Computed values

Calculations on orthorhombic yttrium aluminum oxide Y3AlO6 (No. 36) with the study of doping limits (r²SCAN, against HSE06's band edges) yield an n-type dopability limit below the conduction-band minimum (CBM) of 0.52 eV and an E_pin(p-type) − E_VBM of 0.97 eV. With r2SCAN, we obtain for NaInSi2O6 (C2/c) a rigidity modulus of 57 GPa and a Young's modulus of elasticity of 145 GPa. With a search for surface states (r²SCAN), we obtain for Cu2HgSiTe2Se2 (C2) (remark: a narrow gap among heavy atoms, without spin-orbit coupling) a surface band gap (semilocal DFT) of 0.24 eV. Calculations on Zr4ZnGa10Al (P4mm) with r²SCAN+rVV10 yield a ρ of 7.13 g/cc, an E_compound − E_competing phases of 30 meV per atom, an energy of cohesion of 4.25 eV atom⁻¹ and a Fermi-level density of states of 0.22 per eV per atom. With r2SCAN, we obtain for hexagonal titanium rhodium carbide Ti3RhC2 (No. 194) a rigidity modulus of 96 GPa and a Young's modulus of elasticity of 251 GPa. With r²SCAN+U, we obtain for triclinic sodium manganese oxide NaMn2O4 (No. 2) an enthalpy of formation of -1.98 eV atom⁻¹. With HSE06, we obtain for rhombohedral magnesium palladium fluoride MgPdF6 (No. 148) a calculated band gap of 4.27 eV. With band alignment (HSE06, as a correction to r²SCAN+rVV10), we obtain for the (001) surface of Cs2Zn3SnP4 (Ibam) (against: CdTe) a HSE06 CBO vs. CdTe at the lowest-energy facet of 3.23 eV, a HSE06 hole injection barrier from CdTe at the lowest-energy surface of -3.86 eV and a HSE06 limiting barrier height for carriers from CdTe of -3.86 eV. With r2SCAN, we obtain for tetragonal TbPd5Ga2 intermetallic (No. 139) a rigidity modulus of 58 GPa and a Young's modulus of elasticity of 154 GPa. With r²SCANh, we obtain for scrutinyite-type SnO2 a calculated direct gap E_g^dir of 3.09 eV, a ρ of 7.11 g/cc and an E_compound − E_competing phases of 17 meV per atom. In experiments on SnO2 (Pbcn), the band gap is 3.74 eV (film, optical transmission). In experiments on SnO2 (rutile, P42/mnm), the density is 6.85 g/cm³. With r2SCAN, we obtain for the (010) surface of AgZn2AlO4 (Pmn21) a γ_surf of 0.94 J m-2. With HSE06, we obtain for La8Ga7VO24 (P-1) a volume per atom of 11.8 A^3/atom. Calculations on tetragonal niobium sulfide Nb3S2 (No. 139) with r²SCAN+rVV10 yield a volume per atom of 17.2 A^3/atom. Calculations on monoclinic nickel manganese vanadium oxide NiMnV4O12 (No. 5) with r²SCAN+U yield an enthalpy of formation of -2.22 eV atom⁻¹. Calculations on a (101)-oriented surface of tetragonal thallium magnesium mercury bromide Tl24MgHg7Br40 (No. 119) with r2SCAN (remark: perhaps lowered by a distortion) yield a γ_surf of 0.17 J m-2. With r2SCAN, we obtain for a (110)-oriented surface of orthorhombic calcium vanadium oxide CaV2O6 (No. 60) a γ_surf of 0.71 J m-2.